Q: What does r²SCAN+rVV10 give for GaZnLi2 (P63/mmc)?
A: The volume per atom is 16.6 Å^3/atom.

Q: What does DFT-r2SCAN give for CdKSb (P63/mmc)?
A: The volume per atom is 34.6 Å^3/atom.

In the lab, WRb2S4 (Pnma) shows a volume of 29.87 Å³/atom (diffraction).
Q: What does r²SCAN+rVV10 give for WRb2S4 (Pnma)?
A: The volume per atom is 29.8 Å^3/atom.

Task: estimate the DFT-r2SCAN result for CrVLaB6 (Imm2).
Answer: volume per atom 9.9 Å^3/atom

Experiment gives WMgCa2O6 (P21/c) a volume of 11.60 Å³/atom (293 K, diffraction).
Q: What does DFT-r2SCAN give for WMgCa2O6 (R-3)?
A: The volume per atom is 11.6 Å^3/atom.

Q: What does r²SCAN+rVV10 give for InF (Cmcm)?
A: The volume per atom is 20.6 Å^3/atom.

Q: What does DFT-PBE give for CoLiH3 (Pm-3m)?
A: The volume per atom is 6.6 Å^3/atom.

Task: estimate the DFT-r2SCAN result for NbTiO2 (R-3m).
Answer: volume per atom 11.8 Å^3/atom

Task: estimate the DFT-PBE result for AlOs2Si (Fm-3m).
Answer: volume per atom 13.2 Å^3/atom

Task: estimate the DFT-r2SCAN result for PdY5Te4 (Cmcm) (spin polarisation off).
Answer: volume per atom 28.0 Å^3/atom

In experiments on TiBa2Ge2O8 (Cmm2), the volume is 15.61 Å³/atom (diffraction).
Q: What does DFT-r2SCAN give for Ge-fresnoite (TiBa2Ge2O8) (P4bm)?
A: The volume per atom is 15.8 Å^3/atom.

Q: What does DFT-r2SCAN give for In2AsP3O12 (P63)?
A: The volume per atom is 13.2 Å^3/atom.

Task: estimate the DFT-r2SCAN result for CdHg4Mg4Na2 (Ibam).
Answer: volume per atom 22.8 Å^3/atom

Q: What does BEEF-vdW give for AgLaH3 (Pm-3m)?
A: The volume per atom is 12.6 Å^3/atom.

Q: What does DFT-r2SCAN give for Li2K2SiSe4 (Ibam)?
A: The volume per atom is 25.5 Å^3/atom.

Q: What does r²SCAN+D4 give for Ga3Si2HSe3 (P-3m1)?
A: The volume per atom is 22.3 Å^3/atom.

Task: estimate the r²SCAN+rVV10 result for SnEu2Br6 (P-3m1).
Answer: volume per atom 31.9 Å^3/atom

Task: estimate the DFT-r2SCAN result for AgPd2H2 (P-3m1).
Answer: volume per atom 11.1 Å^3/atom

Task: estimate the DFT-HSE06 result for LiSbS2 (C2/c).
Answer: volume per atom 21.5 Å^3/atom

Q: What does r²SCAN+rVV10 give for AlS2CN (C2/m)?
A: The volume per atom is 19.4 Å^3/atom.

Task: estimate the r²SCAN+rVV10 result for HoPS4 (I41/acd).
Answer: volume per atom 22.2 Å^3/atom

Q: What does DFT-HSE06 give for ScCuBaS3 (Cmcm)?
A: The volume per atom is 21.4 Å^3/atom.

Task: estimate the DFT-r2SCAN result for Tl3SbS3 (R3m).
Answer: volume per atom 29.0 Å^3/atom

Q: What does DFT-r2SCAN give for ZrF3 (P4/ncc)?
A: The volume per atom is 11.9 Å^3/atom.